Cr2(SO4)3 in R-3 / revTPSS / volume: 12.7 Å3/atom [experimental value: volume = 12.30 Å³/atom (diffraction)]
alpha-Sn in Fd-3m / r²SCAN / E_coh: 3.26 eV atom⁻¹ [experimental value: cohesive energy = 3.14 eV per atom (listed as covalent solid)]
La3Si2 in P4/mbm / BEEF-vdW / a: 7.930 Å / cell parameter along the c axis: 4.451 Å [experimental value: a = 7.87, c = 4.5 Å]
orthorhombic YFeO3 in Pnma / BLYP (remark: the highest of several in any direction) / ω_LO(q → 0): 530 cm⁻¹
GdRu2 in P63/mmc / r²SCAN+D3 / Gd spin moment: 7.16 Bohr magnetons / Ru spin moment: 0.59 Bohr magnetons
Pb2VO2(SeO3)2Cl in P2_1, single point on the r2SCAN geometry / LC-ωPBE / calculated minimum direct band gap: 7.75 eV
Zr2SnC MAX phase / BEEF-vdW / volume: 18.2 Å3/atom
PdTe2 in P-3m1 / HSE06+D3 / volume: 22.7 Å3/atom [experimental value: volume = 23.90 Å³/atom (113 K, diffraction)]
matlockite-type SrClF in P4/nmm / r²SCAN+D3 / E_f: -3.68 eV atom⁻¹
B1 KF / LDA / calculated electronic band gap: 6.37 eV [experimental value: band gap = 11.0 eV]
NaCl-type CsH / PBE0 / E_f: -0.20 eV atom⁻¹ [experimental value: formation enthalpy = -50 kJ/mol (cubic)]
barium mercury sulfide (BaHgS2) in Pmc2_1 / AM05 / volume: 27.7 Å3/atom [experimental value: volume = 27.86 Å³/atom (296 K, diffraction)]
Cs2CuCl4 in Pnma / PBE0 / Cu spin moment: 0.68 Bohr magnetons
rock-salt CaSe / r²SCAN+D3 / bulk modulus B_0: 54 GPa [experimental value: bulk modulus = 51 GPa]
Gd5Si3 in P63/mcm / AM05 / volume: 24.5 Å3/atom [experimental value: volume = 25.19 Å³/atom (diffraction)]
chalcopyrite AgAlS2 in I-42d, single point on the r2SCAN geometry / B3LYP / calculated minimum direct band gap: 3.52 eV [experimental value: band gap = 3.13 eV (chalcopyrite)]